Computed values

BaSr3Ni4Si4 (space group I4mm), +2.25% biaxial strain in the (100) plane by r2SCAN+SOC -> volume per atom 25.3 A^3/atom
Cd2Hg2SeTe3 (space group R3m) by PET-OMAD-S (machine-learned potential) -> C44 10.53 GPa, Poisson's ratio (Hill) 0.371, longitudinal sound speed in the polycrystalline material 2.911 km/s, polycrystalline transverse sound velocity 1.316 km/s, Debye temperature from elastic wave velocities 137.9 K
SiC (space group Cmmm), pressure: 6 GPa by PET-MAD-S 1.6+D3(BJ) (machine-learned potential) -> volume per atom 13.3 A^3/atom; vs experimental value: SiC (R3m) at ambient pressure: volume 10.36 Å³/atom (diffraction)
V2Se (space group P4/nmm) by r2SCAN+D3(BJ) -> near-Fermi-level density of states (DOS, window half-width ≈ 0.2 eV) 0.780 states/eV per atom
GaRhSr (space group P4/nmm), +1.5% equibiaxial strain in (001) by r2SCAN meta-GGA -> lowest zone-centre optic mode frequency (negative when imaginary) 92.70 cm^-1
BaSr2CaO4 (space group Cmmm), -2.4% biaxial strain in the (001) plane, other dimensions held by GGA-PBEsol -> theoretical bandgap energy 2.60 eV
GaAgY2 (space group Amm2) by SCAN -> volume per atom 23.9 A^3/atom
PdSe5 (space group P2/m) by PET-OMAD-S (machine-learned potential) -> Debye temperature from elastic wave velocities 232.4 K